DFT results

When MoSeTe (P63mc) is calculated with GLLB-SC, the hole conductivity effective mass (directional harmonic mean) is 1.157 m_e.
We ran DFT-PBEsol on rutile-type SiO2 (at a (001) biaxial strain of +1%) (remark: doubtful) and found that its lattice parameter c is 2.665 Å. Experiment gives unstrained SiO2 (stishovite, P42/mnm) a = 4.179, c = 2.665 Å (298 K, X-ray diffraction).
We ran WC on a (110)-oriented YAlSi surface (Cmcm) (d_slab = 7.4 Å) (remark: doubtful: it includes the strain energy of another functional's geometry) and found that its specific surface energy is 1.64 J m⁻².
When Mo-site Sb in Mo3InSe3 (P63/m) (1 out of 12) is calculated with DFT-PBE, the unit-cell parameter a is 9.053 Å, the lattice parameter c is 4.566 Å, the mean distance between the dopant and its 10 nearest neighbours is 2.894 Å and the per-atom volume change ΔV/V_0 is 2.201 %.
We ran PET-OMat-S+D3(BJ) (machine-learned potential) on InGaAl4P6 (P3m1) and found that its bulk elastic modulus is 82 GPa.
We ran DFT-PBE on a neutral In vacancy in In2GaAlO6 (P-6m2) (30-atom cell) and found that its theoretical widest gap in the density of states around E_F is 1.698 eV and its theoretical E_gap (HOMO-LUMO) is 0.000 eV.
We ran DFT-PBE on Mg2SnGeO6 (R3) and found that its bulk elastic modulus is 155 GPa.
When a (110)-oriented B2 NiAl surface (d_slab = 10.2 Å) is calculated with DFT-PBEsol, the average DOS within approximately ±0.2 eV of the Fermi level is 0.507 states/eV per atom.
When Si-site Ge in SiC7 (P-42m) (biaxial ε_∥ = -1% on (001), doping level 1/4) is calculated with DFT-PBE, the unit-cell parameter a is 3.773 Å, the lattice parameter c is 3.846 Å, the mean distance between the dopant and its 4 nearest neighbours is 1.805 Å and the per-atom volume change ΔV/V_0 is 0.498 %.
When a (11-20)-oriented MgZnSe2 surface (P3m1) (d_slab = 6.1 Å) is calculated with DFT (LDA), the ionization energy is 6.16 eV.
We ran r2SCAN+rVV10 on neutral antisite Se on the W sublattice (next to 6 Se) in WMoSe2Te2 (P3m1) (48-atom supercell) and found that its average outward movement of the atoms coordinating the defect site is 0.109 Å and its largest atomic shift in the host crystal is 0.167 Å.
When a (101)-oriented La2BiO2 surface (I4/mmm) (d_slab = 3.9 Å) is calculated with DFT-r2SCAN (remark: doubtful: it includes the strain energy of another functional's geometry), the specific surface energy is 0.80 J m⁻².
When RuMo (R-3m) is calculated with PET-OMat-S (machine-learned potential), the volume per atom is 14.8 Å³ per atom.
When Mg3Cd3SeTe5 (P3m1) is calculated with DFT-r2SCAN, the unit-cell parameter a is 4.555 Å and the lattice parameter c is 22.27 Å.
When a neutral interstitial H atom in Sc2InAlO6 (R3) (vs. pure elements, 40 atoms/cell) is calculated with r2SCAN+rVV10 (remark: doubtful: it includes the strain energy of another functional's geometry), the E_f is 2.64 eV.
We ran DFT-PBE on S-site Cl in NaInS2 (R-3m) (1 out of 14) and found that its theoretical widest gap in the density of states around E_F is 1.901 eV and its theoretical E_gap (HOMO-LUMO) is 0.000 eV. Experimentally, undoped NaInS2 (R-3m) has a band gap of 2.3 eV.
We ran MACE-MPA-0 (machine-learned potential) on Mg3SeTe2 (P63mc) and found that its volume per atom is 32.0 Å³ per atom.
We ran PBE+D3 on a nanosheet of CuTe2Cl (P21/c) (2-layer-thick film) and found that its CBM depth below vacuum is 4.29 eV.
When TiTaAl4 (Amm2) is calculated with PET-MAD-S 1.6 (machine-learned potential), the lowest optical-branch frequency at the BZ center (negative for an imaginary mode) is 166.8 1/cm.
We ran DFT-PBE on the (110) surface of zinc-blende SiGe (F-43m) (9.8 Å film, hydrogen-capped) (remark: doubtful: it includes the strain energy of another functional's geometry) and found that its surface energy referenced to the bulk and molecular H2 is 0.255 J m⁻².
When a nanosheet of molysite (FeCl3) (R-3) (1 ML) is calculated with DFT (LDA) (remark: not the ground state), the net magnetization is 1.21 μ_B/atom.
We ran DFT-PBEsol on O-site N (3-fold site) in K3NbO8 (I-42m) (1 out of 16) and found that its theoretical widest gap in the density of states around E_F is 1.276 eV and its theoretical E_gap (HOMO-LUMO) is 1.276 eV.
When the neutral As self-interstitial in GaAs (I-4m2) (-2% biaxial strain in the (001) plane, 32-atom supercell) is calculated with DFT-PBE, the theoretical widest gap in the density of states around E_F is 0.451 eV and the theoretical E_gap (HOMO-LUMO) is 0.000 eV. In the lab, undoped GaAs (zincblende, F-43m) shows a band gap of 1.43 eV.
We ran PET-OMat-S (machine-learned potential) on Fe2Ni2Tl2TeS3 (C2) (remark: not the ground state) and found that its formation energy is -0.29 eV atom⁻¹.
We ran DFT-r2SCAN on a neutral Nb vacancy defect (site 1 of 2) in Ta2Nb3N5 (P-6m2) (40-atom supercell) and found that its average outward movement of the atoms coordinating the defect site is 0.074 Å and its largest atomic shift in the host crystal is 0.159 Å.
We ran DFT (LDA) on Cd4Se3S (P-43m) and found that its volume per atom is 26.7 Å³ per atom.
When anatase IrO2 is calculated with DFT-r2SCAN, the average DOS within approximately ±0.4 eV of the Fermi level is 0.511 states/eV per atom.
We ran DFT-PBEsol on Hf3S4 (C2/m) and found that its unit-cell parameter a is 13.79 Å, its b is 3.425 Å, its lattice parameter c is 6.077 Å, its mass density is 8.322 g/cm³, its average nearest-neighbor distance ⟨d_NN⟩ is 2.527 Å and its lattice angle β of the conventional cell is 112.7 degrees.
We ran PBE+D3(BJ) on WSe2 (P63/mmc) (at a (0001) biaxial strain of -3%) and found that its unit-cell parameter a is 3.182 Å and its lattice parameter c is 12.94 Å. In the lab, unstrained WSe2 (2H hexagonal, P63/mmc) shows a = 3.282, c = 12.96 Å (quoted from earlier work).
We ran DFT-PBE on the (100) surface of TiSi (Cmmm) (10.9 Å film) (remark: doubtful: it includes the strain energy of another functional's geometry) and found that its specific surface energy is 1.45 J m⁻².
We ran DFT-HSE06 on the (11-20) surface of NaLuS2 (R-3m) (3.8 Å film) and found that its theoretical E_g is 4.14 eV.
When a (11-20)-oriented KYF4 surface (R-3m) (d_slab = 5.9 Å) is calculated with HSE06@PBE, the ionization energy is 9.65 eV.